First-principles data

Compound	Symmetry	System	Functional	Remark	Result	lab value
MnFe4	C2/m	+3.6% (001) biaxial strain	TM	-	net spin moment 1.95 μ_B/atom	-
C10H10F6ClN2P	C2/m	under +4.5% shear between [100] and [010]	r2SCAN+D3(BJ)	doubtful: the differences between the cells may be largely numerical noise or rounding	computed band gap 4.58 eV	-
urea (CH4N2O)	P-421m	at 2 GPa	r2SCAN+rVV10	-	me* 0.74 m₀	-
β-NaFeO2-type magnesium silicon nitride	-	+1.6% [001] uniaxial strain	DFT-r2SCAN	-	computed minimum direct band gap 5.093 eV	MgSiN2 (Pna21): smallest direct gap = 6.35 eV (film, optical transmittance)
CuIrAl10	Pmmm	+6.75% shear strain between [010] and [001]	v2-sregTM	-	electronic density of states near the Fermi level (within about 0.4 eV) 0.337 states/eV per atom	-
CsAgBr2	P4/nmm	-	PBEsol+D3(BJ)	-	direction-averaged hole mass mh (harmonic mean) 0.943 m₀	-
Ni3Co	P63/mmc	(0001) biaxial strain, ε∥ = +2.4%, ε⊥ = 0	EAM (force field)	-	strain energy 15.98 meV/atom; mean in-plane stress σ∥ (positive = tensile) 8.959 GPa	-
tetragonal scheelite BiVO4	I41/a	+1.6% biaxial strain in the (001) plane, other dimensions held	DFT-r2SCAN	-	direction-averaged hole mass mh (harmonic mean) 1.189 m₀; strain energy 6.615 meV/atom; mean in-plane stress σ∥ (positive = tensile) 5.009 GPa	-